Calculated properties

revPBE+D3 gives HfB2O5 in P21/c a lattice constant a of 4.404 Å, a lattice constant b of 6.938 Å, a lattice constant c of 8.995 Å and a cell angle β of 90.82 degrees. When HfB2O5 (P21/c) is measured, a = 4.384, b = 6.905, c = 8.973 Å (X-ray diffraction, on the paper's own axes). GGA-PBE predicts that portlandite (hydrated lime) has a lattice constant a of 3.623 Å and a lattice constant c of 5.004 Å. In the lab, it shows a = 3.593, c = 4.909 Å (portlandite (CdI2 type), 299 K, X-ray diffraction). r²SCAN+D4 predicts that tetragonal Zr2Ga in I4/mcm has a formation energy of -0.53 eV per atom. Experimentally, it has a formation enthalpy of -160.2 kJ/mol (powder, high-temperature direct synthesis calorimetry). revPBE predicts that Nb3Au in Pm-3n has a volume of 18.2 Å³ per atom. When it is measured, the volume is 17.73 Å³/atom (diffraction). HSE gives ilmenite-type cobalt metatitanate a lattice constant a of 5.057 Å and a lattice constant c of 13.898 Å. Measurements on CoTiO3 (R-3) find a = 5.044, c = 13.961 Å (ilmenite). PBE+U predicts that cubic thallium vanadium sulfide in I-43m has a lattice constant a of 7.689 Å. In experiments on it, a = 7.497 Å (cubic). rev-vdW-DF2 gives monoclinic tellurium tetrachloride in C2/c a volume of 29.6 Å³ per atom. In experiments on TeCl4 (C2/c), the volume is 29.59 Å³/atom (173 K, diffraction). RPBE gives orthorhombic Na2ZnSn2S6 in Fdd2 a formation energy of -0.69 eV per atom. revPBE predicts that eta-TiNi3 in P6_3/mmc has an isotropic shear modulus of 94.4 GPa, an isotropic Young's modulus of 241 GPa, an isotropic Poisson's ratio of 0.278, an elastic constant C11 of 318 GPa, an elastic constant C12 of 123 GPa and an elastic constant C13 of 102 GPa. revPBE+D3 gives cubic mercury chromium sulfide in Fd-3m (remark: D3 may have made this false) a formation energy of -0.76 eV per atom. HSE06, corrected for spin-orbit coupling gives Ta4AlC3 in P63/mmc a formation energy of -0.62 eV per atom. vdW-DF2 predicts that tetragonal Hf2Au in I4/mmm has a volume of 21.9 Å³ per atom. In experiments on it, the volume is 20.19 Å³/atom (diffraction). AM05 predicts that cubic strontium germanate has an isotropic shear modulus of 125 GPa, an isotropic Young's modulus of 304 GPa, an isotropic Poisson's ratio of 0.211, an elastic constant C11 of 305 GPa, an elastic constant C12 of 110 GPa and an elastic constant C13 of 110 GPa. r²SCAN+rVV10 with independent particles and r²SCAN+rVV10's gap predicts that AlSb in F-43m (on the r2SCAN+rVV10 structure) has an electronic permittivity of 10.5. In the lab, AlSb (F-43m) shows an electronic permittivity of 10.24 (cubic). revPBE gives rhombohedral LuCo3 in R-3m a magnetic moment of 0.94 μB per atom. revPBE gives Co3Al2Si3O12 in Ia-3d a volume of 9.9 Å³ per atom. In experiments on Co3Al2Si3O12 (Ia-3d), the volume is 9.40 Å³/atom (diffraction). OFR2 gives L12 Zr3Al an isotropic shear modulus of 60.6 GPa, an isotropic Young's modulus of 152 GPa, an isotropic Poisson's ratio of 0.255, an elastic constant C11 of 156 GPa, an elastic constant C12 of 77.5 GPa and an elastic constant C13 of 77.5 GPa. When Zr3Al (Pm-3m) is measured, the Young's modulus is 135 GPa (L1_2). LDA predicts that Al2W3O12 in Pbcn has a formation energy of -2.67 eV per atom. MACE-MPA-0 (a learned potential that was trained on PBE), at its own relaxed structure and not DFT's gives Ni2TiAl in Fm-3m a formation energy of -0.62 eV per atom. optB86b-vdW predicts that copper aluminate spinel has a spin moment of Cu of 0.62 μB. r²SCAN predicts that cubic cerium dialuminide in Fd-3m has a volume of 21.3 Å³ per atom. As measured, it has a volume of 21.74 Å³/atom (diffraction). r²SCAN predicts that C15 ZrCr2 in Fd-3m (remark: in its own antiferromagnetic order) has a magnetic moment of 0.00 μB per atom. PBE+D3 gives Ni2MnGa in Fm-3m a lattice constant a of 5.739 Å. Experimentally, Ni2MnGa (Fm-3m) has a = 5.823 Å (cubic austenite). r²SCAN predicts that monoclinic NaCeP2Se6 in P2_1/c has a calculated least direct gap of 0.99 eV.